RuCoPtSi6 (Imm2), -0.75% biaxial strain in the (100) plane by PET-MAD-S 1.6 (machine-learned potential) (remark: doubtful: it relaxed to a cell whose proportions differ from the given one's by over 8%) -> total energy per atom referenced to zero strain 1.002 meV atom⁻¹, mean in-plane normal stress in the tension-positive convention -1.418 GPa
SnPbSSe (#6) by rev-vdW-DF2 (remark: doubtful: the k-points may have missed a band edge, or a crossing of bands) -> m_h* (harmonic average over directions) 0.381 m_0
Ga4PAs3 (Amm2), +3% biaxial strain in the (001) plane, other dimensions held by LDA (remark: doubtful: the gap is so narrow that the bands may be crossed or inverted) -> computed bandgap 0.03 eV; vs experiment: Ga4PAs3 (alloy, F-43m): band gap = 1.72 eV (film, photoluminescence)
Re₃WS₄Se₄, atomically thin sheet by GGA-PBE (remark: doubtful) -> electron work function 3.89 eV
Ti₂SiPb (#187) by LDA -> computed bandgap 0.00 eV
InBSb₂ (#156) by LDA -> volume 24.4 Å3/atom
CuZn₂O₃ (#8) by GGA-PBEsol -> volume 11.6 Å3/atom
Mg₃SSe₂ (#44) by PET-MAD-S 1.6 (machine-learned potential) -> B_0 50 GPa
ZrMo₃N₄ (#65) by revPBE -> average DOS within approximately ±0.2 eV of the Fermi level 0.648 states/eV per atom
Nb₂SSeTe₂ (#156) by PBE+D3(BJ) -> D_calc 6.703 g/cm3, avg. NN distance r_NN 2.616 Å, lattice parameter a 3.490 Å, lattice parameter c 12.96 Å, average distance from the Nb site to its 6 nearest neighbors 2.662 Å
As2Se3, sheet, -1.6% uniaxial strain along a shortest lattice vector by PET-MAD-S 1.6 (machine-learned potential) (remark: doubtful: it relaxed to a cell whose proportions differ from the given one's by over 8%; without LO-TO splitting) -> highest phonon wavenumber at q = 0 (without LO–TO splitting) 285 cm-1
Hf₅TiC₂N₄ (#164) by LDA (VWN) -> computed bandgap 0.00 eV
BSb (#221) by CHGNet 0.3.0 (machine-learned potential) -> volume 16.2 Å3/atom
PtNiAl₂ (#4), -1.6% (010) biaxial strain by GGA-PBEsol -> lattice parameter a 4.651 Å, lattice parameter b 4.826 Å, lattice parameter c 4.656 Å, D_calc 9.781 g/cm3, avg. NN distance r_NN 2.438 Å, minimum first-shell distance around Pt 2.465 Å
NiSnNb₂O₈ (#12), in the NiSnV₂O₈ lattice by GGA-PBE -> highest spin magnetic moment among all atomic sites 1.555 μ_B
InAlSb₂ (#156), -0.75% [11-20] uniaxial strain by GGA-PBEsol -> lowest optical phonon frequency at Γ (imaginary shown as negative) 35.09 cm-1
Hf2ZrNbN4 (Pmm2) by GGA-PBE -> average DOS within approximately ±0.2 eV of the Fermi level 0.328 states/eV per atom
orthorhombic BaTiO₃, +2.4% (001) biaxial strain by GW (G0W0 from PBE) -> computed bandgap 3.77 eV; vs experiment: unstrained BaTiO3 (tetragonal, P4mm): band gap = 3.3 eV
InGa5N6 (Cm), +3% biaxial strain in the (001) plane by GFN1-xTB (tight binding) -> total energy per atom referenced to zero strain 11.70 meV atom⁻¹, mean in-plane normal stress in the tension-positive convention 4.433 GPa
NbW₃SSe₇ (#156), under uniaxial strain of +2% in the [1-100] direction, other dimensions fixed by PBE+D3(BJ) -> avg. NN distance r_NN 2.532 Å, minimum first-shell distance around W 2.433 Å, distance from W to its farthest first-shell neighbor 2.563 Å
NaCsSe (#129) by PET-OMat-S (machine-learned potential) (remark: without LO-TO splitting) -> highest phonon wavenumber at q = 0 (without LO–TO splitting) 210 cm-1
CdHgTe₂ (#156) by PET-OMAD-S (machine-learned potential) (remark: without LO-TO splitting) -> highest phonon wavenumber at q = 0 (without LO–TO splitting) 143 cm-1
1T-TaSe₂, +2% (0001) biaxial strain by rev-vdW-DF2 -> lattice parameter a 3.539 Å, lattice parameter c 6.198 Å, D_calc 8.373 g/cm3, avg. NN distance r_NN 2.617 Å, minimum first-shell distance around Ta 2.617 Å, distance from Ta to its farthest first-shell neighbor 2.617 Å; vs experiment: unstrained TaSe2 (1T, P-3m1): density = 8.569 g/cm³; unstrained TaSe2 (P-3m1): a = 3.475, c = 6.278 Å (powder XRD)
AlSc₃N₄ (#47) by PET-OMat-S (machine-learned potential) -> ΔE_f -1.71 eV atom⁻¹
YSc (P-6m2) by GGA-PBEsol -> average DOS within approximately ±0.2 eV of the Fermi level 1.958 states/eV per atom, average v_F 2.361 10⁵ m/s
Mg2TiSiO6 (R3) by GGA-PBE (remark: without LO-TO splitting) -> highest phonon wavenumber at q = 0 (without LO–TO splitting) 704 cm-1
Ga₃P₂As (#156), +1.5% [0001] uniaxial strain by HSE06@PBE -> computed direct band gap 2.189 eV
PbGeO₄ (#65) by MACE-MPA-0 (machine-learned potential) (remark: without LO-TO splitting) -> highest phonon wavenumber at q = 0 (without LO–TO splitting) 650 cm-1
TaP (I41md) by MACE-MPA-0 (machine-learned potential) -> volume 15.5 Å3/atom
Sc₂InAlN₄ (#47), pressure: 10 GPa by GGA-PBEsol (remark: without LO-TO splitting) -> highest phonon wavenumber at q = 0 (without LO–TO splitting) 685 cm-1
SnSi₇ (#8), +4.5% [100] uniaxial strain by PET-OMAD-S (machine-learned potential) -> volume 22.0 Å3/atom
HfGeO4 (I41md) by GGA-PBE -> ΔE_f -2.43 eV atom⁻¹